Task: estimate the r2SCAN result for monoclinic IrInO<sub>4</sub> (space group P2/c).
Answer: heat of formation -1.17 eV atom⁻¹

Task: estimate the r²SCAN0 result for cubic Hf<sub>7</sub>CeO<sub>16</sub> (space group Fm-3m).
Answer: heat of formation -3.77 eV atom⁻¹

Task: estimate the r2SCAN result for rhombohedral BaGeF<sub>6</sub> (space group R-3m).
Answer: heat of formation -3.37 eV atom⁻¹

Task: estimate the PBEsol result for NiAs-type NiBi (space group P63/mmc).
Answer: heat of formation -0.05 eV atom⁻¹
Experimentally, it has a formation enthalpy of -7.4 kJ/mol (298.15 K, solution calorimetry in liquid Bi).

Q: What does r2SCAN give for tetragonal AlZn<sub>7</sub>Y<sub>2</sub> (space group P4mm)?
A: The heat of formation is -0.38 eV atom⁻¹.

Task: estimate the HSEsol result for monoclinic Be<sub>16</sub>Si<sub>16</sub>BiAs<sub>31</sub> (space group C2).
Answer: heat of formation -0.28 eV atom⁻¹

Q: What does r2SCAN give for hexagonal Ti<sub>2</sub>Zr<sub>3</sub>Ge<sub>3</sub> (space group P6<sub>3</sub>/mcm)?
A: The heat of formation is -0.87 eV atom⁻¹.

Q: What does r²SCANh give for cubic SnZn<sub>3</sub>Cd<sub>12</sub>S<sub>16</sub> (space group I-43m) (NM calculation)?
A: The heat of formation is -0.81 eV atom⁻¹.